Calculations on CsCuMgTe2 [I-4m2] with r²SCAN+rVV10 yield a bulk modulus of 27 GPa.
Calculations on Co15IrPt56 [Cm] with r2SCAN meta-GGA yield a magnetic moment of 0.67 μB/atom.
With r2SCAN meta-GGA, we obtain for a Cs₈N₂₂O₂(10-1) slab [No. 7] a surface energy per unit area of 0.16 J/m².
Calculations on Mn8AlSi15O40 [P1] with r²SCAN+U yield an E_form of -2.79 eV per atom.
With r2SCAN meta-GGA, we obtain for CuTe [No. 166] an E_form of -0.01 eV per atom. Measurements on CuTe (Pmmn) find a formation enthalpy of -23.19 kJ/mol (powder, 298 K, high-speed emf).
Calculations on Mg4PtF12 [P21212] with r2SCAN meta-GGA yield a theoretical band gap of 2.84 eV.
With G₀W₀@r²SCAN, we obtain for 14H-CSi a theoretical direct bandgap Eg,dir (G0W0 with SOC) of 4.25 eV and a theoretical difference between the direct and fundamental band gaps (G0W0+SOC) of 1.21 eV.
With r²SCAN+U, we obtain for Cu₂Mo₃O₁₂ [No. 167] a density ρ of 3.55 g/cm³ and a decomposition energy (negative if stable) of 90 meV atom⁻¹.